NaPt2Se3 [P63mc] by DFT-HSE06 => calculated lowest direct bandgap 1.70 eV, calculated band gap including spin-orbit coupling 1.54 eV
huntite-type YGa3(BO3)4 [R32] by DFT-HSE06 => calculated lowest direct bandgap 7.02 eV, calculated band gap including spin-orbit coupling 6.73 eV, calculated density 4.62 g/cc, signed distance to the hull of all other phases (positive above) 4 meV/atom
O7 Sc2 Sn2 [Pmmn] by DFT-HSE06 => calculated lowest direct bandgap 2.83 eV, calculated band gap including spin-orbit coupling 2.83 eV
ordered Ga0.2Al0.8Sb [R3m] by DFT-HSE06 => calculated lowest direct bandgap 1.36 eV; vs experiment: Ga0.2Al0.8Sb (alloy, F-43m): band gap = 1.49 eV (300 K, cast ingot, p-type 8.6e17 to 2.8e18 cm-3, optical)
monoclinic HfO2 [P2_1/c] by DFT-HSE06 => calculated lowest direct bandgap 5.77 eV, calculated band gap including spin-orbit coupling 5.69 eV; vs experiment: smallest direct gap = 5.61 eV (monoclinic, powder, 300 K, diffuse reflectance), band gap = 5.9 eV
Ga1 N1 O2 Zn2 [Cmc2_1] by DFT-HSE06 => calculated lowest direct bandgap 2.61 eV, calculated band gap including spin-orbit coupling 2.60 eV, calculated density 5.79 g/cc, signed distance to the hull of all other phases (positive above) 19 meV/atom
RbCuHfTe3 [P21/m] by DFT-HSE06 => calculated lowest direct bandgap 0.72 eV, calculated band gap including spin-orbit coupling 0.54 eV, calculated density 6.08 g/cc, signed distance to the hull of all other phases (positive above) -15 meV/atom
In1 Lu1 O3 [P6_3cm] by DFT-HSE06 => calculated lowest direct bandgap 3.55 eV
NiHfBr6 [P-31c] by r2SCAN+U => calculated lowest direct bandgap 2.82 eV
pyrite-type MgSe2 by DFT-HSE06 => calculated lowest direct bandgap 2.87 eV
F6 Rb1 Sb1 [R-3] by r2SCAN+rVV10 => calculated lowest direct bandgap 6.31 eV
CaGa2S4 [Cccm] by DFT-HSE06 => calculated lowest direct bandgap 3.92 eV; vs experiment: CaGa2S4 (orthorhombic, Fddd): band gap = 4.2 eV
K2 Se4 W1 [Pnma] by DFT-HSE06 => calculated lowest direct bandgap 1.82 eV
Ba3 O6 W1 [Fm-3m] by DFT-HSE06 => calculated lowest direct bandgap 4.16 eV, calculated density 6.67 g/cc, signed distance to the hull of all other phases (positive above) 102 meV/atom
LiVP2O7 [P21] by DFT-HSE06 => calculated lowest direct bandgap 3.37 eV
ordoñezite (ZnSb2O6) by DFT-HSE06 => calculated lowest direct bandgap 2.85 eV, calculated band gap including spin-orbit coupling 2.86 eV, calculated density 6.62 g/cc, signed distance to the hull of all other phases (positive above) -117 meV/atom; vs experiment: band gap = 3.31 eV (single crystal, 295 K, UV-vis absorption edge), band gap = 3.35 eV (powder, UV-vis diffuse reflectance), density = 6.635 g/cm³ (ordoñezite)
Mg2HgSe3 [Cc] by r2SCAN+rVV10 => calculated lowest direct bandgap 1.73 eV
Pb1 Po1 [Fm-3m] by DFT-HSE06 => calculated lowest direct bandgap 0.70 eV, calculated band gap including spin-orbit coupling 0.00 eV
Bi2 Cs2 Pd1 [Cmcm] by DFT-HSE06 => calculated lowest direct bandgap 1.30 eV
Ge1 Li2 S3 [Cmc2_1] by DFT-HSE06 => calculated lowest direct bandgap 3.77 eV
Cu1 Li1 O1 [I4/mmm] by DFT-r2SCAN => calculated lowest direct bandgap 2.07 eV
As1 B6 [R-3m] by DFT-HSE06 => calculated lowest direct bandgap 3.55 eV; vs experiment: As1 B6 (R-3m): smallest direct gap = 3.46 eV (film, room-temperature spectroscopic ellipsometry)
chalcopyrite CuGaSe2 by DFT-HSE06 => calculated lowest direct bandgap 1.36 eV, calculated density 5.45 g/cc, signed distance to the hull of all other phases (positive above) -93 meV/atom; vs experiment: band gap = 1.66 eV (chalcopyrite), density = 5.56 g/cm³ (chalcopyrite)
Al1 Cd2 Cu1 S4 [I-4] by DFT-HSE06 => calculated lowest direct bandgap 2.22 eV